{"formula": "HfZrTa2Ge2", "sg": "I4mm", "case": "+0.5% uniaxial strain along [110]", "xc": "HSE06", "theoretical bandgap energy [eV]": 0.00}
{"formula": "CdMg3Te3S", "sg": "R3m, no. 160", "xc": "N12-SX", "theoretical bandgap energy [eV]": 2.60}
{"formula": "Zn2HgBeS4", "sg": "R3m, no. 160", "case": "+0.75% uniaxial deformation along [1-100]", "xc": "DD-RSH-CAM", "theoretical bandgap energy [eV]": 2.47}
{"formula": "NiScAs", "sg": "F-43m, no. 216", "xc": "M06-HF", "theoretical bandgap energy [eV]": 3.97}
{"formula": "In2Ca2Se5", "sg": "P-3m1, no. 164", "xc": "r2SCAN+rVV10", "theoretical bandgap energy [eV]": 0.55}
{"formula": "Rh3PtGa2", "sg": "P-3m1", "case": "on the lattice of Rh3NiGa2", "xc": "HSE06", "theoretical bandgap energy [eV]": 0.00}
{"formula": "YSeO3F", "sg": "P2_1/m, no. 11", "case": "+1.5% uniaxial deformation along [100]", "xc": "evGW0@PBEsol", "theoretical bandgap energy [eV]": 6.69}
{"formula": "Zn5MgSe6", "sg": "P3m1, no. 156", "xc": "evGW@r2SCAN", "theoretical bandgap energy [eV]": 3.14}
{"formula": "Pb2O3", "sg": "P2_1/c, no. 14", "xc": "BLYP", "theoretical bandgap energy [eV]": 1.18}
{"formula": "In2AsSb", "sg": "Cm", "xc": "r²SCAN", "theoretical bandgap energy [eV]": 0.00, "lab value": "InAs0.50Sb0.50 (alloy, zinc blende, F-43m): band gap 0.11 eV (film, 5 K, magneto-infrared transmission)"}
{"formula": "SiCl2", "sg": "Pnma, no. 62", "xc": "HSE06+D3", "theoretical bandgap energy [eV]": 2.93}
{"formula": "Hf2Ge", "sg": "I4/mcm, no. 140", "case": "+3% [001]/[110] shear strain", "xc": "AM05", "theoretical bandgap energy [eV]": 0.00, "lab value": "unstrained Hf2Ge (I4/mcm): band gap 0 eV (metallic, no gap)"}
{"formula": "PbO", "sg": "Pnma, no. 62", "case": "ε_biax = -2% in the (100) plane", "xc": "r2SCANh", "theoretical bandgap energy [eV]": 2.58, "lab value": "unstrained PbO (tetragonal, P4/nmm): band gap 1.9 eV (indirect)"}
{"formula": "Ta2Ti3Ge", "sg": "R-3m", "xc": "HSE06", "theoretical bandgap energy [eV]": 0.00}
{"formula": "GeSeTe", "sg": "P2_1/m, no. 11", "xc": "r2SCAN-L", "theoretical bandgap energy [eV]": 0.00}
{"formula": "Au4V", "sg": "Fmmm, no. 69", "xc": "PBEsol", "theoretical bandgap energy [eV]": 0.00}
{"formula": "CdLiRbS2", "sg": "I-4m2, no. 119", "xc": "rSCAN", "theoretical bandgap energy [eV]": 2.48}
{"formula": "Ca5B3O9F", "sg": "Cm, no. 8", "case": "-1.5% uniaxial deformation along [010]", "xc": "PBEsol+D3(BJ)", "theoretical bandgap energy [eV]": 4.21}
{"formula": "ZrO2", "sg": "P42/nmc", "case": "+1% uniaxial strain along [100]", "xc": "HSE12", "theoretical bandgap energy [eV]": 6.16, "lab value": "unstrained ZrO2 (tetragonal, P42/nmc): band gap 5.8 eV"}
{"formula": "GaAg2BO4", "sg": "I-4, no. 82", "xc": "PBEsol", "theoretical bandgap energy [eV]": 0.36}
{"formula": "AlNaP2Se6", "sg": "C2, no. 5", "xc": "LDA", "theoretical bandgap energy [eV]": 1.85}
{"formula": "Mg2GeO4", "sg": "Imma, no. 74", "xc": "HLE16", "theoretical bandgap energy [eV]": 4.21, "lab value": "Mg2GeO4 (spinel, Fd-3m): optical gap 5.1 eV (film, spectroscopic ellipsometry)"}
{"formula": "IrTi", "sg": "Pnma, no. 62", "xc": "PBEsol", "theoretical bandgap energy [eV]": 0.00, "lab value": "IrTi (phase not stated): band gap 0 eV (a metal, no gap)"}
{"formula": "MoO3-II", "xc": "HSE06", "theoretical bandgap energy [eV]": 3.29, "lab value": "MoO3 (Pnma): band gap 2.9 eV (crystalline)"}
{"formula": "BaRhZn2", "sg": "R-3m", "xc": "r²SCAN", "theoretical bandgap energy [eV]": 0.00}
{"formula": "SnNiAg2S4", "sg": "Fmm2, no. 42", "xc": "PBEsol", "theoretical bandgap energy [eV]": 0.00}
{"formula": "V2SrBa2O8", "sg": "R-3m, no. 166", "xc": "HSE06", "theoretical bandgap energy [eV]": 5.48}
{"formula": "Hg3Cd4S6Se", "sg": "R3m, no. 160", "xc": "HSE06", "theoretical bandgap energy [eV]": 0.65}
{"formula": "Zn3Mo", "sg": "Pmm2, no. 25", "xc": "HSE06", "theoretical bandgap energy [eV]": 0.00}
{"formula": "Sn2ZnCoO6", "sg": "R3, no. 146", "xc": "HSE06", "theoretical bandgap energy [eV]": 2.57}
{"formula": "RuOsAs4", "sg": "P2/m, no. 10", "xc": "r²SCAN", "theoretical bandgap energy [eV]": 0.69}
{"formula": "Pb5Ge4Si3", "sg": "P3m1, no. 156", "case": "same cell size and shape as Sn5Ge4Si3", "xc": "r2SCAN+SOC", "theoretical bandgap energy [eV]": 0.00}